First-principles data

- Ni2Cu2Al3 in I4mm, -1.2% (001) biaxial strain: r2SCAN volume 12.0 Å³/atom
- Pb3Si3N8 in P-6: HSE06 mean electron mass 0.28 m_e
- SeTe in C2/m: r2SCAN+D4 density of states within about 0.2 eV of the Fermi level 0.308 states/eV per atom
- Ti3Sn in Pm-3m, +2.4% (110) biaxial strain: HSE06 calculated band gap 0.00 eV
- RuGe in P6_3/mmc, initial structure: wurtzite: HSE06 calculated band gap 0.00 eV; vs observed: RuGe (B20 cubic, P213): band gap 0.15 eV (ceramic, electrical resistivity)
- GaAlN2 in Cm, -1.6% biaxial strain in the (001) plane: HSE06@PBE calculated band gap 4.41 eV
- Sr4PbO5 in I4/mmm: TPSSh calculated band gap 1.38 eV
- orthorhombic SrZrO3 in Pnma, +2.4% strain along [100], no Poisson relaxation: HSE06 calculated band gap 5.27 eV